orthorhombic CuK₂Sb (Cmcm, #63) by HSEsol -> heat of formation -0.4 eV atom⁻¹
trigonal F₆LiSrV (P-31c, #163) by DFT (r2SCAN) -> heat of formation -3.6 eV atom⁻¹
orthorhombic AgO₈Ta₃ (Ibam, #72) by hybrid DFT (HSE06) -> heat of formation -2.6 eV atom⁻¹
monoclinic Ba₂SnTl₃ (Cm, #8) by DFT (r2SCAN) -> heat of formation -0.5 eV atom⁻¹
orthorhombic GaPd₄Sn (Pmn2₁, #31) by OFR2 -> heat of formation -0.6 eV atom⁻¹
cubic In₄Se₄Sn (Pa-3, #205) by r2SCAN0 -> heat of formation -0.7 eV atom⁻¹
rhombohedral Sr₄Te₃ (R-3m, #166) by optB86b-vdW -> heat of formation -1.5 eV atom⁻¹
trigonal As₂CdO₆ (P-31m, #162) by DFT (r2SCAN) -> heat of formation -1.4 eV atom⁻¹
ZrNb3C4 (R-3m) by DFT (r2SCAN) -> heat of formation -0.7 eV atom⁻¹
gamma-CMo (P-6m2, #187) by r2SCAN+rVV10 -> heat of formation -0.2 eV atom⁻¹ [experimental value: formation enthalpy = -8.4 kJ/mol (simple hexagonal, 298 K)]
orthorhombic AuZr (Cmcm, #63) by optB86b-vdW -> heat of formation -0.5 eV atom⁻¹
orthorhombic KNbO₆W (Ima2, #46) by DFT (r2SCAN) -> heat of formation -2.6 eV atom⁻¹
cubic Ni₆Y₁₂Zn (Im-3, #204) by DFT (r2SCAN) -> heat of formation -0.3 eV atom⁻¹
Sr8Ga8O19 (Cm) by DFT (r2SCAN) -> heat of formation -2.5 eV atom⁻¹
monoclinic AlLa₂Pd₂ (C2/c, #15) by DFT (r2SCAN) -> heat of formation -0.8 eV atom⁻¹
orthorhombic Cd₃S₂Se (Cmc2₁, #36) by r2SCAN+rVV10 -> heat of formation -0.8 eV atom⁻¹
tetragonal Co₄Fe₂GaSi (P4/mmm, #123) by DFT (r2SCAN) -> heat of formation -0.4 eV atom⁻¹
hexagonal BiClTe (P6₃mc, #186) by HSE06+D3 -> heat of formation -0.6 eV atom⁻¹ [experimental value: formation enthalpy = -165.2 kJ/mol (298 K, from decomposition vapour pressure data)]
HfBi2 (Pnnm) by r2SCAN+rVV10 -> heat of formation -0.2 eV atom⁻¹
orthorhombic HfPbS₃ (Pnma, #62) by HSE06+D3 -> heat of formation -1.3 eV atom⁻¹
monoclinic Nb₂PRbS₁₀ (Pc, #7) by HSEsol -> heat of formation -0.9 eV atom⁻¹
tetragonal Ag₂CdS₄Si (I-42m, #121) by DFT (r2SCAN) -> heat of formation -0.6 eV atom⁻¹
cubic Cu₇Zn₁₆Zr₆ (Fm-3m, #225) by DFT (r2SCAN) -> heat of formation -0.3 eV atom⁻¹
YIr2P (I41/amd) by DFT (r2SCAN) -> heat of formation -1.1 eV atom⁻¹